trigonal ordered In₀.₅Al₀.₅N in P3m1, [0001] axis strained uniaxially by +1%
functional: DFT (PBE)
volume: 13.3 Å³/atom

rock-salt LaS
functional: vdW-DF-cx
volume: 25.0 Å³/atom
measured: volume 24.24 Å³/atom (diffraction)

rhombohedral NaNbO₃ in R3m, (0001) in-plane biaxial strain of +0.75%
functional: SevenNet-0 (machine-learned potential)
volume: 13.2 Å³/atom
measured: unstrained NaNbO3 (Pbcm): volume 11.88 Å³/atom (diffraction)

In2GaAl2N5 in R3m
functional: DFT (PBE)
volume: 13.0 Å³/atom